{"formula": "C₄H₆N₂O₄", "sg": "P-1", "case": "at 2 GPa", "experiment": "C4H6N2O4 (P-1) at ambient pressure: volume = 9.08 Å³/atom (150 K, diffraction)", "xc": "rVV10", "volume [A^3/atom]": 8.1}
{"formula": "sulfur(IV) oxide", "sg": "Aea2", "case": "at 1 GPa", "xc": "TM", "hole eff. mass (directional harmonic avg.) [m0]": 1.889}
{"formula": "CsHN₂MoO₉", "sg": "P2₁/c", "xc": "r2SCAN", "B0 [GPa]": 9}
{"formula": "Al₆C₃N₂", "sg": "R-3m", "xc": "GAM", "heat of formation [eV atom⁻¹]": 0.30}
{"formula": "BTe₃O₃F₁₅", "sg": "P6₃/m", "case": "+3% biaxial strain in the (0001) plane, other dimensions held", "xc": "TPSSh", "calculated minimum direct band gap [eV]": 5.793}
{"formula": "Pd5Cu", "sg": "Cmmm", "case": "+1.5% biaxial strain in the (001) plane", "xc": "SCAN+rVV10", "calculated energy gap [eV]": 0.00}
{"formula": "MgIn2SnN4", "sg": "Pmm2", "xc": "r2SCAN", "lattice constant a [Å]": 3.664, "unit-cell parameter b [Å]": 4.698, "c [Å]": 6.549, "ρ [g/cc]": 6.315, "average nearest-neighbor distance [Å]": 2.100}
{"formula": "TiZnBr₆", "sg": "R-3", "xc": "r2SCAN", "heat of formation [eV atom⁻¹]": -1.25}
{"formula": "NbScY₂O₇", "sg": "Cmcm", "xc": "PBEsol", "remark": "doubtful", "CBM effective mass [m0]": 1.80}
{"formula": "VCdF₆", "sg": "Fm-3m", "case": "spins ferromagnetic", "xc": "PBEsol", "volume [A^3/atom]": 16.6}
{"formula": "MnCaO₂", "sg": "Pmmn", "case": "at 2 GPa", "xc": "r2SCAN", "ρ [g/cc]": 4.361, "average nearest-neighbor distance [Å]": 2.234, "mean bond length between the Mn site and its 2 nearest neighbours [Å]": 2.188}
{"formula": "ZrMnZn3Hg", "sg": "R3m", "case": "+1.6% uniaxial strain along [0001]", "xc": "PBEsol", "volume [A^3/atom]": 15.9}